At the DFT-r2SCAN level, AgNi2F7 [C2/c] shows a magnetic moment per atom of 0.25 μB per atom. According to WC, rhombohedral aluminum carbide ((0001)-plane biaxial strain: +1.5%) has a total energy per atom referenced to zero strain of 6.827 meV atom⁻¹ and a mean in-plane stress σ$_{∥}$ (positive = tensile) of 6.027 GPa. At the EAM (force field) level, FePtNi$_{6}$ [P4/mmm, no. 123] (uniaxially strained by -1.5% along [001]) shows a total energy per atom referenced to zero strain of 0.640 meV atom⁻¹ and a uniaxial stress (tension positive) of -1.172 GPa. According to DFT-PBE, TaNb$_{3}$C$_{4}$ [Cmmm, no. 65] ((001)-plane biaxial strain: -2%) has an average volume per atom of 10.9 Å³/atom. According to PBE+D3, sellaite (magnesium fluoride) (uniaxially strained by -4.5% along [100]) has an average volume per atom of 11.0 Å³/atom. In the lab, unstrained MgF2 (P42/mnm) shows a volume of 10.88 Å³/atom (diffraction). According to DFT-PBEsol, TiIr$_{3}$O$_{8}$ [C2/m, no. 12] (uniaxially strained by +3.6% along [010]) has a lattice parameter a of 8.925 angstrom, a unit cell dimension b of 6.411 angstrom, a lattice parameter c of 4.469 angstrom, a D$_{calc}$ of 9.774 g/cc, an average nearest-neighbor distance of 1.955 angstrom and a minimum distance from O to its nearest neighbors of 1.952 angstrom. According to DFT (LDA), SnCd2S3 [I4/mmm] has a heat of formation of -0.70 eV per atom. At the AM05 level, MgZn3O4 [P3m1] (-2.4% biaxial strain in the (11-20) plane) shows a conduction-band effective mass of 0.22 mₑ. At the PET-OMat-S (machine-learned potential) level, GeHf$_{3}$O$_{8}$ [C2, no. 5] shows a Voigt–Reuss–Hill shear modulus of 15.81 GPa, a modulus of elasticity (Hill average) of 44.57 GPa, a Hill-averaged Poisson ratio of 0.409, a longitudinal sound speed in the polycrystalline material of 5.310 km s⁻¹, a S-wave velocity of the polycrystalline material of 2.082 km s⁻¹ and a Debye temperature from elastic wave velocities of 231.6 K. At the DFT-PBEsol level, NaCuTe [P4/nmm, no. 129] shows an average volume per atom of 22.0 Å³/atom. When it is measured, the volume is 22.73 Å³/atom (diffraction). At the vdW-DF-cx level, a sheet of W2S3Se (+4% uniaxial strain along a shortest lattice vector) shows a total energy per atom referenced to zero strain of 18.25 meV atom⁻¹ and a 2D uniaxial stress σ (positive in tension) of 4.817 N/m. According to DFT (LDA), ScHO$_{2}$ [Cmc2$_{1}$, no. 36] (at 6 GPa) has an average volume per atom of 9.3 Å³/atom. At the LAK level, HfTi$_{2}$MoSi$_{4}$ [Pmmm, no. 47] shows a density of electronic states g(E) within roughly 0.2 eV on either side of the Fermi level of 0.492 states/eV per atom. At the PBE+U level, TaVSe$_{5}$ [I4mm, no. 107] shows a density of electronic states g(E) within roughly 0.2 eV on either side of the Fermi level of 0.619 states/eV per atom. According to DFT-PBE, Co$_{3}$Ni$_{2}$Si$_{10}$ [R$\bar{3}$m, no. 166] ((11$\bar{2}$0)-plane biaxial strain: -0.8%) has a lattice parameter c of 46.34 angstrom, a D$_{calc}$ of 4.956 g/cc, an average nearest-neighbor distance of 2.288 angstrom, a minimum distance from Co to its nearest neighbors of 2.251 angstrom, a longest Co bond length in the first coordination shell of 2.338 angstrom and a perpendicular strain ε$_{⊥}$ along the (11$\bar{2}$0) normal of 0.625 %. According to RPBE, rock-salt zirconium nitride has a density of electronic states g(E) within roughly 0.2 eV on either side of the Fermi level of 0.340 states/eV per atom and a mean carrier speed at the Fermi energy of 10.11 10⁵ m/s. According to DFT-PBEsol, TiVSi [R3m] has a density of electronic states g(E) within roughly 0.4 eV on either side of the Fermi level of 0.954 states/eV per atom. At the r2SCAN+rVV10 level, TmSb [Fm-3m] shows an average volume per atom of 29.5 Å³/atom. As measured, it has a volume of 28.14 Å³/atom (diffraction). According to WC, c-silicon has an average volume per atom of 20.1 Å³/atom. In experiments on it, the volume is 20.02 Å³/atom (298 K, diffraction). According to SevenNet-0 (machine-learned potential), tetrataenite (NiFe) (uniaxially strained by -1.6% along [001]) has a lowest zone-centre optic mode frequency (negative when imaginary) of 178.7 cm⁻¹. According to DFT-PBE, SrPtSb [P$\bar{6}$m2, no. 187] ((0001)-plane biaxial strain: -0.75%) has a lowest zone-centre optic mode frequency (negative when imaginary) of 62.88 cm⁻¹. According to revTPSS, Lu4Bi3P [Pm-3m] has an average volume per atom of 27.1 Å³/atom. According to DFT-PBEsol, Hf5Zr2C7 [C2/m] has a lattice parameter a of 10.85 angstrom, a unit cell dimension b of 3.269 angstrom, a lattice parameter c of 9.809 angstrom, a D$_{calc}$ of 11.12 g/cc, an average nearest-neighbor distance of 2.303 angstrom and a conventional unit-cell parameter β of 95.76 °. At the DFT-PBEsol level, HfZrFeAl [F$\bar{4}$3m, no. 216] shows a D$_{calc}$ of 8.921 g/cc, an average nearest-neighbor distance of 2.773 angstrom, a lattice parameter a of 6.403 angstrom and a ⟨d⟩ from the Fe site to its 8 NNs of 2.773 angstrom.